{"formula": "Al6Pt4RhIr", "sg": "I4/mmm", "xc": "rev-vdW-DF2", "density of states within about 0.4 eV of the Fermi level [states/eV per atom]": 0.307}
{"formula": "Cd4MgSe5", "sg": "R-3m", "xc": "GGA-PBEsol", "remark": "without LO-TO splitting", "highest zone-center phonon [cm-1]": 265}
{"formula": "Zn3S2Te", "sg": "Imm2", "xc": "DFT-LDA", "remark": "without LO-TO splitting", "highest zone-center phonon [cm-1]": 331}
{"formula": "AlRu2Ta", "sg": "Fm-3m", "case": "in the TaCo2Al lattice", "xc": "GGA-PBEsol", "lowest optical phonon at the zone centre (negative if imaginary) [cm⁻¹]": 224.7}
{"formula": "BeSe", "sg": "P4/nmm", "case": "uniaxially strained by -0.5% along [100]", "xc": "rVV10", "volume [Å³/atom]": 18.9}
{"formula": "Ge3S5Se", "sg": "R3", "xc": "DFT-LDA", "computed smallest direct gap [eV]": 0.502}
{"formula": "SnPb2Se3", "sg": "Imm2", "xc": "r2SCAN meta-GGA", "computed smallest direct gap [eV]": 0.316, "experiment": "SnPb2Se3 (alloy, Fm-3m): band gap = 0.1 eV (film, doped, 2 K, infrared Landau-level magneto-spectroscopy)"}
{"formula": "ordered ZnS0.25Se0.25Te0.5", "sg": "Cm", "case": "uniaxially strained by +3% along [010]", "xc": "DFT-LDA", "volume [Å³/atom]": 24.0}